DFT results

crystal, space group, case, experiment, functional, calculated band-gap energy [eV]
zinc-blende magnesium selenide, -, -, "band gap 4.05 eV (zinc blende, 300 K)", rSCAN, 3.3
red zinc diphosphide, -, -0.75% uniaxial strain along [001], "unstrained ZnP2 (P41212): band gap 2.18 eV (single crystal, 293 K)", hybrid DFT (HSE06), 2.2
cubic Br6 Cs2 Na1 Sb1, "Fm-3m, No. 225", -, -, sX-LDA, 2.8
RuGa2, Fddd, on the lattice of RuAl2, unstrained RuGa2 (Fddd): optical gap 0.85 eV (298 K), hybrid DFT (HSE06), 0.5
hexagonal Sn (tin), "P-62m, No. 189", -, Sn (Fd-3m): band gap 0 eV (at an unstated temperature), hybrid DFT (HSE06), 0.0
tetragonal Co2 Pb2 Sr1, "I4/mmm, No. 139", on the lattice of SrCo2Sn2, -, hybrid DFT (HSE06), 0.0
rhombohedral AlN (aluminum nitride), "R3m, No. 160", at 2.5 GPa, "AlN (2H, P63mc) at ambient pressure: band gap 6.2 eV (direct)", hybrid DFT (HSE06), 5.1
orthorhombic Ni2 Sn1 Y2, "Immm, No. 71", -, -, HSE12s, 0.0
hexagonal Li2Te (lithium telluride), "P6_3/mmc, No. 194", -, -, HSEsol, 2.7
monoclinic BaNb2O6 (barium metaniobate), "C2/m, No. 12", -, "BaNb2O6 (C2221): band gap 3.84 eV (powder, diffuse reflectance)", SCAN, 3.9
Ti2TaSi3, P2/m, -, -, DFT (PBEsol), 0.0
YScSbAsO8, I-4m2, -, -, DFT (PBEsol), 2.8
orthorhombic O3 Sr1, "Aea2, No. 41", +1.5% shear strain between [100] and [010], -, r2SCAN+D4, 2.9
monoclinic Ga3 Ge1 In2, "Pm, No. 6", -, -, hybrid DFT (HSE06), 0.0
trigonal Al3 As2 Bi1, "P3m1, No. 156", on the lattice of Al3As2Sb, -, hybrid DFT (HSE06), 0.7
PdB2O4, C2/c, -, -, DFT (r2SCAN), 0.1
La2Sc3P4As, Imm2, "+2.4% biaxial strain in the (010) plane, other dimensions held", -, DFT (LDA), 0.0
Sr2Se3S3, P1, -, -, hybrid DFT (HSE06), 1.8
orthorhombic Br1 Cl1 I2 K2 Mg1, "Immm, No. 71", -, -, PBE0-1/3, 5.8
rhombohedral Eu1 Ni3, "R-3m, No. 166", -, -, DFT (PBEsol), 0.0
trigonal Si3 Sn1, "P-3m1, No. 164", "+4.5% uniaxial strain along [0001], other dimensions held", -, DFT (PBEsol), 0.0
trigonal S1 Te1 W1, "P3m1, No. 156", -, -, DFT (r2SCAN), 0.0
tetragonal Al3 As2 Sb1, "I-4m2, No. 119", +2.25% biaxial strain in the (110) plane, -, DFT (LDA), 0.9
SrPdO3, C2/m, on the lattice of BaPdO3, -, hybrid DFT (HSE06), 3.0